DFT results

PET-MAD-S 1.6 (machine-learned potential) run on Cs3Rb3H3BrCl2 (space group Cm) finished: mean atomic volume = 35.4 A^3/atom
PET-OMAD-S+D3(BJ) (machine-learned potential) run on HfTiSnO6 (space group P312) finished: mean atomic volume = 11.2 A^3/atom
DFT-r2SCAN run on Mg2Pb3S5 (space group R-3m), +1% strain applied along the [1-100] axis finished: mean atomic volume = 23.0 A^3/atom
DFT-PBEsol run on Ba3As3P3N8O6 (space group P1) (remark: doubtful: the cell isn't fully relaxed) finished: mean atomic volume = 13.8 A^3/atom
PET-OMAD-S (machine-learned potential) run on EuGe2-type BaSi2, at p = 0.5 GPa finished: mean atomic volume = 24.3 A^3/atom [lab value: BaSi2 (P-3m1) at ambient pressure: volume 25.20 Å³/atom (diffraction)]
DFT (LDA) run on V6RhPd (space group Pm-3) finished: mean atomic volume = 12.9 A^3/atom
MACE-MPA-0 (machine-learned potential) run on AuInSTe (space group Cc) finished: mean atomic volume = 31.5 A^3/atom
DFT-HSE06 run on CoTe (space group P6_3/mmc) finished: mean atomic volume = 17.1 A^3/atom
DFT (LDA) run on KIBr2 (space group P6_3/mmc) finished: mean atomic volume = 43.7 A^3/atom
mBEEF run on Ca2Rh3As (space group R-3m) finished: mean atomic volume = 17.5 A^3/atom
DFT-r2SCAN run on Mg4SnSe5 (space group Immm) finished: mean atomic volume = 22.1 A^3/atom
DFT-PBEsol run on BaSr3Ni4Si4 (space group I4mm), (100) in-plane biaxial strain of +1.5% finished: mean atomic volume = 23.8 A^3/atom